1. HfTiO4 (space group P-421m), (001) biaxial strain, ε∥ = +1%, ε⊥ = 0: PET-OMat-S (machine-learned potential) ΔE vs. the undeformed cell 2.948 meV per atom, average in-plane normal stress (+ tensile, − compressive) 3.935 GPa
2. C4H5NO4S (space group P-1), +1% (100) biaxial strain: r2SCAN+D3(BJ) atomic volume 9.9 A^3/atom; vs measured: unstrained C4H5NO4S (P-1): volume = 10.29 Å³/atom (150 K, diffraction)